First-principles data

| Compound | Space group | Theory | Remark | Result | lab value |
|---|---|---|---|---|---|
| InAsO₄·H₂O | No. 2 | HSE06 hybrid DFT | - | calculated minimum direct band gap 4.44 eV | - |
| Mn₂La₃Sb₃O₁₄ | No. 166 | HSE06 hybrid DFT | - | calculated minimum direct band gap 2.57 eV; mass per unit volume 6.34 g/cm³; energy relative to competing phases -22 meV/atom | - |
| rosiaite-type strontium metaantimonate | - | HSE06 hybrid DFT | - | calculated minimum direct band gap 5.06 eV | - |
| lithium dihydrogen arsenate (LiH₂AsO₄) | No. 33 | HSE06 hybrid DFT | - | calculated minimum direct band gap 6.30 eV | - |
| ZnCdSi₂As₄ | No. 82 | r²SCAN+rVV10 | - | calculated minimum direct band gap 1.35 eV | - |
| V₃Si₂O₈ | No. 64 | HSE06 hybrid DFT | - | calculated minimum direct band gap 1.88 eV; mass per unit volume 4.28 g/cm³; energy relative to competing phases 50 meV/atom | - |
| chalcopyrite SnMgAs₂ | - | HSEsol | - | calculated minimum direct band gap 1.28 eV; mass per unit volume 4.50 g/cm³; energy relative to competing phases -25 meV/atom | - |
| K₂CuC₂O₆ | No. 43 | HSE06 hybrid DFT | - | calculated minimum direct band gap 4.11 eV | - |
| CrErTeO₆ | No. 163 | HSE06 hybrid DFT | 4f levels left out | calculated minimum direct band gap 4.77 eV | - |
| alpha-GeTe | R3m | HSE06 hybrid DFT | - | calculated minimum direct band gap 1.08 eV; calculated band gap with SOC 0.66 eV | band gap 0.6 eV (distorted rock salt) |
| zinc-blende InP | F-43m | HSE06 hybrid DFT | - | calculated minimum direct band gap 1.36 eV; mass per unit volume 4.70 g/cm³; energy relative to competing phases -260 meV/atom | band gap 1.35 eV (300 K), density 4.78 g/cm³ (single crystal, 298 K) |
| NaSb | No. 14 | HSE06 hybrid DFT | - | calculated minimum direct band gap 1.08 eV | band gap 0.82 eV |
| tetragonal AgTmTe₂ | - | r²SCAN0 | 4f levels left out | calculated minimum direct band gap 2.26 eV | - |
| ZrHf₃O₈ | No. 121 | HSE06 hybrid DFT | - | calculated minimum direct band gap 6.19 eV; calculated band gap with SOC 6.16 eV | - |
| MgBe2Se3 | Cc | HSE06 hybrid DFT | - | calculated minimum direct band gap 3.85 eV | - |
| YTlSe₂ | No. 166 | HSE06 hybrid DFT | - | calculated minimum direct band gap 2.58 eV | - |